When Mg30SnVO32 (P4/mmm) is calculated with r2SCAN+U, the average volume per atom is 10 Å³/atom. We ran r2SCAN+U+rVV10 on FeO$_{8}$S$_{2}$ (#12) and found that its average volume per atom is 13 Å³/atom. We ran r2SCAN+rVV10 on Br$_{6}$CaCuRb$_{2}$ (#123) and found that its average volume per atom is 32 Å³/atom. When Ho$_{3}$Li$_{4}$PmTe$_{8}$ (#166) is calculated with r2SCAN+rVV10, the average volume per atom is 28 Å³/atom. When GaMgPdSr (#160) is calculated with DFT (r2SCAN), the average volume per atom is 25 Å³/atom. We ran DFT (r2SCAN) on AgCu2F6 (P21/c) and found that its average volume per atom is 13 Å³/atom. When As$_{2}$HfY (#166) is calculated with DFT (r2SCAN), the average volume per atom is 22 Å³/atom. We ran DFT (r2SCAN) on RhV (#65) and found that its average volume per atom is 13 Å³/atom. Measurements on RhV (P4/mmm) find a volume of 13.58 Å³/atom (diffraction). We ran DFT (r2SCAN) on InNi$_{4}$ (#87) and found that its average volume per atom is 12 Å³/atom. We ran DFT (r2SCAN) on Sr2IrInN (P4/mmm) and found that its average volume per atom is 23 Å³/atom. We ran DFT (r2SCAN) on AlAuNbNi (#99) and found that its average volume per atom is 15 Å³/atom. When Cu$_{7}$Ni$_{5}$ (#65) is calculated with DFT (r2SCAN), the average volume per atom is 11 Å³/atom. We ran r2SCAN+rVV10 on C$_{7}$H$_{10}$Cl$_{2}$F$_{6}$N$_{3}$O$_{4}$P$_{3}$ (#4) and found that its average volume per atom is 11 Å³/atom. We ran r2SCAN+rVV10 on C$_{8}$H$_{7}$NO$_{4}$S (#2) and found that its average volume per atom is 10 Å³/atom. As measured, C8H7NO4S (P-1) has a volume of 10.22 Å³/atom (150 K, diffraction). We ran DFT (r2SCAN) on Ag$_{2}$CaMg$_{9}$ (#141) and found that its average volume per atom is 23 Å³/atom. When BrITh (#11) is calculated with r2SCAN+rVV10, the average volume per atom is 33 Å³/atom. We ran DFT (r2SCAN) on B$_{2}$Ir$_{5}$Y$_{3}$ (#127) and found that its average volume per atom is 16 Å³/atom. We ran DFT (r2SCAN) on K$_{2}$PuS$_{4}$Zr (#10) and found that its average volume per atom is 25 Å³/atom. When AgGa$_{2}$Sc$_{6}$ (#136) is calculated with DFT (r2SCAN), the average volume per atom is 21 Å³/atom. We ran r2SCAN+rVV10 on Se$_{4}$Ta$_{4}$Te$_{4}$Zn (#216) and found that its average volume per atom is 25 Å³/atom. We ran DFT (r2SCAN) on IrCu7Zn3 (Cm) and found that its average volume per atom is 13 Å³/atom. When AlMnRu$_{2}$ (#123) is calculated with DFT (r2SCAN), the average volume per atom is 13 Å³/atom. We ran DFT (r2SCAN) on CuIrS4 (P21/c) and found that its average volume per atom is 16 Å³/atom. When B$_{3}$HO$_{11}$Zn$_{6}$ (#161) is calculated with DFT (r2SCAN), the average volume per atom is 12 Å³/atom. We ran DFT (r2SCAN) on Ni3As (I-4) and found that its average volume per atom is 12 Å³/atom. When AsBi$_{2}$Y$_{3}$ (#164) is calculated with r2SCAN+rVV10, the average volume per atom is 29 Å³/atom. We ran DFT (r2SCAN) on BaGa$_{3}$Sr (#63) and found that its average volume per atom is 30 Å³/atom. We ran DFT (r2SCAN) on La$_{5}$MgO$_{16}$Re$_{3}$ (#2) and found that its average volume per atom is 13 Å³/atom. In experiments on La5MgO16Re3 (P-1), the volume is 12.86 Å³/atom (diffraction). We ran DFT (r2SCAN) on Ge$_{4}$Ni$_{15}$Sn (#123) and found that its average volume per atom is 11 Å³/atom. We ran r2SCAN+U on NiV2O6 (P-31m) and found that its average volume per atom is 10 Å³/atom. Experiment gives NiV2O6 (P-1) a volume of 10.88 Å³/atom (diffraction). We ran r2SCAN+rVV10 on Cs$_{3}$NpS$_{8}$Tb$_{3}$ (#166) and found that its average volume per atom is 31 Å³/atom. When Au$_{5}$Pd$_{6}$S (#71) is calculated with DFT (r2SCAN), the average volume per atom is 16 Å³/atom.